Simulation summary

formula  symmetry  system  functional  remark  volume per atom [Å³ per atom]  experimental value
GeSiO4  I41md  -1.5% biaxial strain in the (001) plane  PET-OMAD-S (machine-learned potential)  -  8.4  -
Zr-Au compound Zr3Au  P4/mmm, #123  -  OFR2  -  21.1  Zr3Au (Pm-3n): volume = 20.64 Å³/atom (diffraction)
La-Co-Ga compound La2Co3Ga  R-3m, #166  -  MACE-MPA-0 (machine-learned potential)  -  17.1  -
Cu2ZnSi2  C2/m  -  hybrid DFT (HSE06)  -  14.9  -
La2Co4GeSb3  P-4m2, #115  -  SevenNet-0 (machine-learned potential)  -  19.3  -
In3Al2B3P8  P222, #16  biaxial ε_∥ = +2%, (010) plane  MS-B86bl  -  19.1  -
Mn-Co-Ni compound Mn3Co3Ni2  Immm, #71  biaxial ε_∥ = +1%, (100) plane  PET-OMat-S (machine-learned potential)  -  11.6  -
Ba3MnBi2O9  P-3m1  -  DFT (r2SCAN)  -  14.8  -
GaSiSbN4  R3, #146  -  DFT (r2SCAN)  -  17.0  -
barium iron lead oxide (Ba2FePbO6)  Fm-3m, #225  at p = 3 GPa  PBEsol+U  not the ground state  13.5  -
Li5NBr2  Immm, #71  -  PET-OMAD-S+D3(BJ) (machine-learned potential)  -  15.8  -
Ti-W-Al compound Ti2WAl2  P4/mbm, #127  -  vdW-DF2  -  16.8  -
K2MgIBr3  Immm, #71  at p = 1.5 GPa  hybrid DFT (HSE06)  -  33.8  -
Pb4SSeTe2  Pmmm  -  GFN1-xTB (tight binding)  -  27.7  -
CrMn2Ni  Fm-3m  -  DFT (LDA)  doubtful  10.7  -
CsIO3  R3m  -2.4% biaxial strain in the (0001) plane  DFT (r2SCAN)  -  19.8  unstrained CsIO3 (R3m): volume = 20.37 Å³/atom (296 K, diffraction)